Within r²SCAN+SOC, Sn2S (P63/mmc) is found to have a near-Fermi-level density of states (DOS, window half-width ≈ 0.2 eV) of 0.357 states/eV per atom.

Within DFT (PBEsol), SrMoCO2 (No. 123) is found to have a ΔEf of -1.35 eV per atom.

CoPt2Pd5 (No. 139) (no spin) was studied in DFT-LDA, where its near-Fermi-level density of states (DOS, window half-width ≈ 0.4 eV) equals 1.926 states/eV per atom.

CdCN2 (cadmium cyanamide) (No. 122) was studied in PET-OMAD-S (machine-learned potential) (remark: without LO-TO splitting), where its maximum zone-center phonon frequency (no LO-TO splitting) equals 2068 cm⁻¹.

CrSCl (chromium sulfide chloride) (No. 156) (at 2 GPa) was studied in SCAN0, where its highest spin moment of any atom equals 3.097 μB.

SnTeS4 (No. 10) (+3% shear strain between [100] and [010]) was studied in DD-PBE0, where its calculated direct band gap equals 1.612 eV.

C30H32N2O2 (No. 2) (at 1 GPa) was studied in HSE06+D3(BJ), where its softest optical mode frequency at q = 0 (negative if unstable) equals 47.59 cm⁻¹.

Nb2IrGa3 (No. 166) was studied in r2SCAN meta-GGA, where its density equals 10.55 g/cm3, its average distance from each atom to its closest neighbor equals 2.660 Å, its a-axis lattice constant equals 5.129 Å, its c-axis lattice parameter equals 12.17 Å and its Nb-site bond length averaged over the 16 nearest neighbours equals 3.009 Å.

Within DFT-LDA, MnSn2 (I4/mmm) (remark: not the ground state) is found to have a mean atomic volume of 20.3 Å³ per atom. When MnSn2 (I4/mcm) is measured, the volume is 19.94 Å³/atom (157 K, diffraction).

Within r2SCAN meta-GGA, Cs2TiCl4IBr (No. 107) is found to have a density of 3.616 g/cm3, an average distance from each atom to its closest neighbor of 2.728 Å, an a-axis lattice constant of 7.709 Å, a c-axis lattice parameter of 10.23 Å and a Ti-site bond length averaged over the 6 nearest neighbours of 2.453 Å.

scheelite-type yttrium orthovanadate (-4.5% uniaxial strain along [001]) was studied in DFT (PBEsol), where its calculated band gap Eg equals 2.68 eV. Experiment gives unstrained YVO4 (I41/amd) a band gap of 3.7 eV (host lattice of activated phosphor).

Sn4Ge2STe5 (No. 156) was studied in DFT (PBEsol), where its mean atomic volume equals 28.1 Å³ per atom.